Crystal & Symmetry & System & expt. & Theory & Remark & Result \\
\hline
NiCo$_{2}$Ir & - & (11$\bar{2}$0)-oriented slab, thickness of about 8 Å, with substitution of the outermost Co by Ru & - & r2SCAN & doubtful: this method may have relaxed the cell to another structure than the given one & magnetic moment per atom 1.29 Bohr magnetons per atom \\
Al$_{5}$Ni$_{2}$Pt$_{2}$Rh (110) & P4/mmm & 6.2 Å thin film & - & HSE06 & doubtful: it includes the strain energy of another functional's geometry & surface formation energy 1.54 J m⁻² \\
wurtz-stannite AgCd2GaSe4 & Pmn21 & - & a = 8.405, b = 7.193, c = 6.843 Å (powder X-ray diffraction, on the paper's own axes) & r2SCAN & - & a-axis length 8.533 Å; b 7.263 Å; c-axis length 6.945 Å \\
Sr2Au4AlSn3 & P-4m2 & neutral Au vacancy (site 2 of 3), 30-atom cell, from the pure elements & - & WC & doubtful: it includes the strain energy of another functional's geometry & defect formation enthalpy ΔH$_{f}$ 0.95 eV \\
Zn$_{2}$HgMgSe$_{3}$S & Cm & - & - & HSE06 & - & theoretical density 5.276 g/cc; mean nearest-neighbour (NN) spacing 2.455 Å; a-axis length 15.24 Å; b 4.106 Å; c-axis length 7.091 Å; β (conventional cell) 117.6 ° \\
CsKSiF6 & F-43m & - & - & PBEsol & - & calculated band gap 7.16 eV \\
K2CdAsH & P21/m & neutral O interstitial, 30-atom cell, from the pure elements & - & PBEsol & doubtful: it relaxed to a cell whose proportions differ from the given one's by over 8% & defect formation enthalpy ΔH$_{f}$ -3.37 eV \\
Al$_{3}$Cu$_{2}$ & P$\bar{3}$m1 & Zn substituting for Cu (Zn$_{Cu}$), 1 out of 12 & - & HSE06 & - & D(E) averaged from about 0.4 eV below to about 0.4 eV above E$_{F}$ 0.225 states/eV per atom \\
Pd$_{2}$Co$_{5}$Fe (11$\bar{2}$0) & P3m1 & 5.1 Å thin film & - & HSE12 & doubtful: the cells may be in different spin or electronic states, so their differences needn't come from the stated change & D(E) averaged from about 0.2 eV below to about 0.2 eV above E$_{F}$ 0.095 states/eV per atom; spin polarization near the Fermi level 83.66 %; maximum site-projected spin moment 3.397 μB \\
paraelectric SbSI & - & neutral Sb self-interstitial (Sb$_{i}$), calculated in a cell of 24 atoms & undoped SbSI (paraelectric orthorhombic Pnma): band gap = 1.89 eV (single crystal, 300 K, optical absorption spectroscopy) & vdW-DF3-opt1 & - & calculated max. energy gap near E$_{F}$ 0.399 eV; calculated E$_{LUMO}$ − E$_{HOMO}$ 0.000 eV \\
Co$_{5}$MoTi$_{6}$ & C2/m & Ir substituting for Co (Ir$_{Co}$) (site 2 of 3), 1 out of 15 & - & MS1 & - & spin polarization near the Fermi level 50.55 %; maximum site-projected spin moment 1.354 μB \\
antiferroelectric KCN & - & S substituting for N (S$_{N}$), 1 out of 8 & - & revM06 & doubtful & calculated max. energy gap near E$_{F}$ 3.371 eV \\
Ga$_{2}$Sc$_{2}$GeO$_{8}$ & C2/m & neutral Sc self-interstitial (Sc$_{i}$), relative to the pure elements, supercell of 26 atoms & - & PBEsol & - & defect formation enthalpy ΔH$_{f}$ -1.29 eV \\
ReMoS$_{4}$ & Pmmn & 2D sheet, thickness of 2 layers & - & r²SCAN+D3(BJ) & - & mean nearest-neighbour (NN) spacing 2.383 Å; vertical height h between the lowest and highest atoms 9.372 Å; avg. interlayer spacing 6.142 Å \\
Cr$_{3}$Cu$_{2}$SbS$_{8}$ & R$\bar{3}$m & Ag substituting for Cu (Ag$_{Cu}$), 1 out of 4 & - & r2SCAN & - & D(E) averaged from about 0.4 eV below to about 0.4 eV above E$_{F}$ 0.263 states/eV per atom; spin polarization near the Fermi level 28.52 %; total magnetic moment per cell 17.25 μB; maximum site-projected spin moment 3.011 μB \\
VYO$_{4}$ & I4$_{1}$/amd & Ni substituting for vanadium (Ni$_{V}$), 1 out of 8 & - & r²SCAN+rVV10 & - & energy of substitution 9.56 eV \\